{"compound": "Cd4CuRh", "space_group": "I422", "method": "PBEsol", "density [g/cm³]": 9.383, "mean distance to the nearest neighbour [Å]": 2.702, "lattice constant a [Å]": 6.395, "lattice constant c [Å]": 5.332, "mean distance from the Cu site to its 10 nearest neighbours [Å]": 2.709}
{"compound": "cubic perovskite BaO3Ti", "system": "under biaxial strain of +3% in the (110) plane, other dimensions fixed", "method": "r2SCAN", "computed smallest direct gap [eV]": 2.139, "measured": "unstrained BaO3Ti (Pm-3m): band gap = 3.41 eV (thermal gap from high-temperature equilibrium conductivity (above 600 C), conductivity minimum vs PO2)"}
{"compound": "Co2Ni3Si10", "space_group": "R-3m", "system": "under uniaxial strain of +1% in the [0001] direction", "method": "PBEsol", "lattice constant a [Å]": 3.765, "lattice constant c [Å]": 46.77, "density [g/cm³]": 4.987, "mean distance to the nearest neighbour [Å]": 2.294, "shortest distance from Ni to its first shell of neighbours [Å]": 2.305, "longest distance from Ni to its first shell of neighbours [Å]": 2.389}
{"compound": "RuNiSi2", "space_group": "P21", "system": "-1% uniaxial strain along [001]", "method": "MACE-MPA-0 (machine-learned potential)", "energy relative to the unstrained cell [meV/atom]": 0.755, "uniaxial stress, positive in tension [GPa]": -1.998}
{"compound": "InPd3", "space_group": "Pm-3m", "method": "revPBE", "computed band gap [eV]": 0.0}
{"compound": "Mo2N", "space_group": "I41/amd", "method": "LDA", "density of states within about 0.2 eV of the Fermi level [states/eV per atom]": 0.665}
{"compound": "BiC2Nb", "space_group": "R3m", "method": "PBE+D3(BJ)", "remark": "doubtful: the cell is unstable against strain in DFT", "elastic constant C11 [GPa]": 193.5, "elastic constant C12 [GPa]": 84.00, "elastic constant C13 [GPa]": 20.07, "elastic constant C33 [GPa]": 54.88, "elastic constant C44 [GPa]": -16.24}
{"compound": "O8SiZr3", "space_group": "Amm2", "method": "PBEsol", "electron effective mass [electron masses]": 1.22}
{"compound": "Fe2Ni9Pt", "space_group": "P4/mmm", "system": "under uniaxial strain of -1% in the [100] direction", "method": "PBE", "magnetic moment [μB per atom]": 1.0}
{"compound": "TaReS4", "space_group": "P-6m2", "method": "rev-vdW-DF2", "density [g/cm³]": 7.428, "mean distance to the nearest neighbour [Å]": 2.435, "lattice constant a [Å]": 3.285, "lattice constant c [Å]": 11.85, "mean distance from the S site to its 3 nearest neighbours [Å]": 2.435}
{"compound": "InNbO2Te2", "space_group": "P21", "system": "-2% uniaxial strain along [001]", "method": "PBEsol", "lattice constant a [Å]": 6.431, "lattice constant b [Å]": 6.112, "lattice constant c [Å]": 6.293, "density [g/cm³]": 6.745, "mean distance to the nearest neighbour [Å]": 2.268, "shortest distance from O to its first shell of neighbours [Å]": 1.826}
{"compound": "rhombohedral perovskite GeI3Rb", "method": "PBEsol", "volume [Å³ per atom]": 39, "measured": "GeI3Rb (Pm-3m): volume = 43.07 Å³/atom (diffraction)"}